compound & space group & case & theory & remark & result & experimental value \\
\hline
MgMnSSe & R3m, no. 160 & - & DFT-PBEsol & not the ground state & effective mass of electrons 0.61 m₀ & - \\
alpha-pentatantalum trisilicide & - & +1% isotropic strain within the (110) plane & DFT-r2SCAN & - & a-axis lattice constant 6.541 Å; length of lattice vector c 11.99 Å; density ρ 12.81 g/cm3; average nearest-neighbour interatomic distance 2.565 Å; distance from tantalum to the closest atom in its first coordination shell 2.555 Å; maximum first-shell bond length around tantalum 3.230 Å & unstrained Ta5Si3 (I4/mcm): a = 6.516, c = 11.873 Å (experimental value quoted from Jiang and Junru 1988), density 13.06 g/cm³ (X-ray) \\
ordered In$_{0.5}$Ga$_{0.5}$S & - & sheet & PW91 & doubtful & EA 4.37 eV & - \\
Cs$_{2}$AgPBr$_{6}$ & P4/mmm, no. 123 & - & DFT-r2SCAN & - & cell volume per atom 31.9 Å³/atom & - \\